First-principles data

PET-OMat-S (machine-learned potential) predicts that S incorporated on the C sublattice (S_C) (site 2 of 2) in Ta₂NbC₃ (space group No. 12) (1 out of 15) has a substitution energy of 0.82 eV.
PBEsol gives the Hf₂Pd (100) surface (space group No. 139) (8.2 Å thick) a work function of 3.76 eV.
r2SCAN predicts that HfZrTiGeO₈ (space group No. 82) (remark: doubtful: it includes the strain energy of another functional's geometry) has an energy of mixing from HfZrTi2O8 and HfZrGe2O8 in the I-4 structure of -7.364 meV/atom.
PBEsol+D3(BJ) gives InGaSeS (space group P3m1) (remark: doubtful: it includes the strain energy of another functional's geometry) a formation energy of -0.52 eV/atom.
PBEsol predicts that the ZrGeSb (101) surface (space group No. 129) (13.8 Å thick) has a surface energy of 1.36 J/m2.
LDA predicts that neutral interstitial N (Nᵢ) in L12 scandium trialuminide (space group No. 221) (supercell size: 32 atoms, chemical potential limit: Sc-rich) has a formation energy of -1.20 eV.
HSE06@PBE predicts that the (0001) surface of SnO2 (space group P3221) (6.4 Å film) has an ionization energy of 9.33 eV. In the lab, SnO2 (rutile, P42/mnm) shows an ionisation energy of 8.5 eV.
MACE-MPA-0 (machine-learned potential) predicts that B₄PN₃ (space group No. 221) has a highest zone-centre vibration of the computed cell of 736.3 cm⁻¹.
rev-vdW-DF2 predicts that WSeTe (space group P-3m1) has a lattice constant a of 3.418 Å, a lattice constant c of 13.62 Å, a density of 9.410 g/cm³, a mean distance to the nearest neighbour of 2.616 Å and a mean spacing of the layers of 6.810 Å.
PBE predicts that the TiMo₄ (010) surface (space group No. 69) (4.5 Å thick) has a work function of 4.49 eV.
HSE06@PBE gives the wurtzite cadmium(II) telluride (112̄0) surface (11.7 Å thick) a computed band gap of 2.04 eV. In the lab, CdTe (P63mc) shows a band gap of 1.47 eV (film, UV-Vis absorption).
LDA gives NaLiTaNbO6 (space group R3) (remark: doubtful: it includes the strain energy of another functional's geometry) an energy of mixing from NaLiNb2O6 and NaLiTa2O6 in the R3 structure of 0.512 meV/atom.
r2SCAN gives the KYS₂ (112̄0) surface (space group No. 166) (6.1 Å thick) a mean distance to the nearest neighbour of 2.776 Å, a distance between the film's outermost nuclei of 4.504 Å and a shortest distance between two atoms of 2.590 Å.
HSE06 gives neutral As on the P site (As_P) in In₃P₂As (space group No. 8) (30-atom simulation cell) a computed widest gap near the Fermi level of 0.904 eV and a computed gap between filled and empty levels of 0.904 eV.
SevenNet-0 (machine-learned potential) gives the (100) surface of LaSn2 (space group Cmmm) (4.5 Å film) a surface energy of 0.72 J/m2.
WC predicts that the (10-10) surface of wurtzite ZnS (space group P63mc) (13.3 Å film) has an ionization energy of 6.09 eV. When ZnS (phase not stated) is measured, the ionisation energy is 7.5 eV (photothreshold).
rev-vdW-DF2 gives Pt incorporated on the Ru sublattice (Pt_Ru) in LaRu₂Al₂B (space group No. 123) (1 out of 8) (remark: doubtful: it includes the strain energy of another functional's geometry) a substitution energy of -0.27 eV.
PET-OMAD-S (machine-learned potential) predicts that neutral W on the Pd site (W_Pd) in WPtPd (space group No. 44) (-1.2% biaxial epitaxial strain on (001) (ordered-phase indexing), 27-atom simulation cell, elemental phases as reference) has a formation energy of 0.92 eV.
PBEsol predicts that the (110) surface of zinc-blende CdSe (space group F-43m) (10.8 Å film) has an electron affinity of 4.46 eV. Measurements on CdSe (P63mc) find an electron affinity of 4.95 eV (approximate value).
PBEsol gives Sb incorporated on the Ge sublattice (Sb_Ge) in zinc germanium dinitride (ZnGeN₂) (space group No. 156) (1 out of 9) (remark: doubtful: it includes the strain energy of another functional's geometry) a substitution energy of 2.28 eV.
LDA gives ordered W₀.₅Mo₀.₅N (space group No. 156) a density of states within about 0.4 eV of the Fermi level of 0.363 states/eV per atom.
r2SCAN predicts that ordered Mg₀.₅Cd₀.₅Se₀.₅S₀.₅ (space group No. 8) has a volume of 25.7 Å³/atom.
vdW-DF-C09 gives Na incorporated on the Sr sublattice (Na_Sr) in cubic strontium difluoride (space group No. 225) (1 out of 8) (remark: doubtful: it includes the strain energy of another functional's geometry) a substitution energy of 7.36 eV.
PET-OMat-S+D3(BJ) (machine-learned potential) predicts that Zn substituting for Ga in rhombohedral LaGaO3 (space group R-3c) (1 in 6) has a substitution energy of 2.49 eV.